DFT results

Measurements on ZnSiO3 (C2/c) find a volume of 11.05 Å³/atom (diffraction). ZnSiO₃ ilmenite was studied in PET-MAD-S 1.6 (machine-learned potential), where its atomic volume equals 8.9 Å³/atom.